| Compound | Symmetry | Case | Functional | Remark | Result | expt. |
|---|---|---|---|---|---|---|
| ilmenite-type LiNbO3 | R-3 | - | HSE06 | - | theoretical electronic band gap 5.62 eV | LiNbO3 (R3c): optical gap = 3.72 eV (single crystal, undoped) |
| Fe4Co3Ni | I4/mmm | - | r²SCAN | - | mean density of states in a window of roughly ±0.2 eV centred on EF 0.832 states/eV per atom; spin polarization near the Fermi level -69.69 %; highest spin magnetic moment among all atomic sites 2.984 Bohr magnetons | - |
| CaOsF6 | R-3m | - | r²SCAN | without LO-TO splitting | highest-frequency Γ mode without LO–TO splitting 660 cm⁻¹ | - |
| HfPdMnGa | F-43m | - | r²SCAN | - | mean density of states in a window of roughly ±0.2 eV centred on EF 0.156 states/eV per atom; average Fermi velocity 2.906 10⁵ m/s; G_Hill 79.54 GPa; Young's modulus E in the Hill approximation 207.4 GPa; second-order elastic constant C11 264.8 GPa; second-order elastic constant C12 131.7 GPa | - |
| Lu4NO3 | Pm-3m | - | r2SCAN+rVV10 | - | cell volume per atom 12.8 Å³/atom | - |
| HAlSeO5 | C2/c | same cell size and shape as HAlSO5 | HSE06+BSE | - | Eb (lowest direct exciton) 1.369 eV; index of refraction n at a wavelength of 589 nm accounting for electron-hole attraction 1.763 | - |
| Mo3Co2Ni | P-6m2 | - | vdW-DF-C09 | - | net magnetic moment μ 0.09 μB/atom | - |
| CoCu | C2 | - | rSCAN | - | mean density of states in a window of roughly ±0.2 eV centred on EF 0.573 states/eV per atom; spin polarization near the Fermi level -52.50 %; highest spin magnetic moment among all atomic sites 1.834 Bohr magnetons | - |
| Ir5Co | C2/m | spin spiral with a rotation angle of 120° | rev-vdW-DF2 | - | net magnetic moment μ 0.00 μB/atom | - |
| FeNi9Zn2 | P4/mmm | biaxially strained by -3% in the (001) plane, cell otherwise fixed | PBEsol | - | net magnetic moment μ 0.48 μB/atom | - |
| Ti4InAs3 | P6_3/mmc | (11-20)-plane biaxial strain: +3% | PBEsol | - | mean density of states in a window of roughly ±0.4 eV centred on EF 0.643 states/eV per atom; E_strain 16.23 meV atom⁻¹; mean biaxial stress (tension positive) 4.885 GPa | - |
| C4H12Br6O4Ta2 | P-1 | at 1 GPa | rVV10 | - | lowest ω_opt(Γ) (< 0 if imaginary) 31.06 cm⁻¹ | - |
| Gd2C | R-3m | -3% uniaxial strain along [0001], other dimensions held | PBEsol+U | - | mean density of states in a window of roughly ±0.2 eV centred on EF 0.559 states/eV per atom; average Fermi velocity 3.229 10⁵ m/s; spin polarization near the Fermi level -12.14 %; highest spin magnetic moment among all atomic sites 7.071 Bohr magnetons | - |
| ZrTiO4 | Pmmm | uniaxial [010] strain of +2.4%, laterally clamped | PBEsol | - | harmonic average of the effective mass of holes over crystal directions 2.492 m_e; E_strain 8.157 meV atom⁻¹; uniaxial stress σ (positive in tension) 9.551 GPa | - |
| CoNiGeSi3 | R3m | - | r²SCAN | - | mean density of states in a window of roughly ±0.2 eV centred on EF 0.190 states/eV per atom; G_Hill 72.36 GPa; Young's modulus E in the Hill approximation 188.8 GPa; second-order elastic constant C11 276.7 GPa; second-order elastic constant C12 114.1 GPa; second-order elastic constant C13 99.01 GPa | - |
| C7H7BrO4 | P-1 | - | HLE17 | - | theoretical electronic band gap 3.09 eV | - |
| CaTi2O4-type Fe3O4 | - | at a pressure of 5 GPa | PET-OMat-S (machine-learned potential) | not the ground state | cell volume per atom 10.0 Å³/atom | Fe3O4 (Fd-3m) at ambient pressure: volume = 10.58 Å³/atom (293 K, diffraction) |
| ZrTaNbMoS8 | Cm | - | rev-vdW-DF2 | - | mean density of states in a window of roughly ±0.4 eV centred on EF 0.544 states/eV per atom | - |
| USb2 | P4/nmm | - | MACE-MPA-0 (machine-learned potential) | - | E_f -0.25 eV per atom | formation enthalpy = -173.6 kJ/mol (298.15 K, direct reaction calorimetry) |
| Pt2In | P63/mmc | +2% biaxial strain in the (0001) plane | MS0 | - | cell volume per atom 16.9 Å³/atom | - |
| Zr4Au4AlGa3 | P-43m | +1% uniaxial strain along [001] | r2SCANh | - | theoretical electronic band gap 1.17 eV | - |
| Sc7Ni2Te2 | Imm2 | +3% uniaxial deformation along [100] | r2SCAN+rVV10 | - | theoretical electronic band gap 0.00 eV | - |
| GaAlN2 | Pca2_1 | - | PBEsol | - | cell volume per atom 10.9 Å³/atom | - |
| Al3N2P | Cmc2_1 | - | HSE06 | - | theoretical electronic band gap 3.46 eV | - |